First-principles data

MoMnMg2O6 in #146; r2SCAN meta-GGA; net magnetization: 0.00 μB/atom
TiScRbO4 in #11; r2SCAN+rVV10; bulk modulus B0: 82 GPa
Yb3KN in #194; r2SCAN meta-GGA; heat of formation: -0.38 eV/atom
SnAu2Th2 in #127; r2SCAN meta-GGA; calculated density: 12.68 g/cm3; formation energy ΔEcp relative to the most competing phases: 5 meV per atom; cohesive energy per atom: 5.14 eV/atom; DOS(EF): 0.76 per eV per atom
Ru3La8I4 in #166; DFT (PBEsol); bulk modulus of elasticity: 41 GPa; modulus of elasticity in shear: 20 GPa; Young's modulus E: 52 GPa
NbGaBa2O6 in #225; r2SCANh; heat of formation: -2.96 eV/atom
double perovskite MoMnBa2O6; r2SCAN with spin-orbit coupling in second variation; orbital magnetic moment of the most magnetic atom (r2SCAN): 0.003 Bohr magnetons
NaIO3 in #161; r2SCAN with spin-orbit coupling; r2SCAN spin splitting at the valence band maximum: 20 meV; r2SCAN-calculated Rashba SOC parameter α of the VB edge: 0.38 eV Å; single-axis spin fraction at the valence band edge in r²SCAN: 50 %; overall uniaxial spin fraction at the valence band maximum in r²SCAN: 50 %; r²SCAN spin-splitting energy ΔE at the CBM: 51 meV
Fe3CoO6 in #2; HSE06 hybrid DFT; largest local moment: 3.94 Bohr magnetons; net magnetization: 0.11 T; min(E_non-FM) − EFM: -245 meV per magnetic atom
RhLa in #63; r2SCAN meta-GGA; calculated density: 8.50 g/cm3; cohesive energy per atom: 5.45 eV/atom; DOS(EF): 0.34 per eV per atom
GaMgLiH6 in #13; r2SCAN meta-GGA; calculated energy gap: 3.51 eV
InAgTe2 in #122; r2SCAN+rVV10; cell volume per atom: 33.5 Å³ per atom; vs measured: volume 33.02 Å³/atom (diffraction)
Mg11Y4La5 in #123, NM calculation; r2SCAN meta-GGA; heat of formation: -0.09 eV/atom
Rh2ErLi in #225, compare: mixture; DFT (PBE) (remark: 4f levels left out); DFT-PBE atomic volume: 16.20 Å³ per atom; GGA-PBE formation energy E_form: -0.523 eV/atom
K2NiF4-type MgRb2F4; r2SCAN meta-GGA; bulk modulus B0: 47 GPa
LiAuF4 in Fddd; r2SCAN+U; net magnetization: 0.00 μB/atom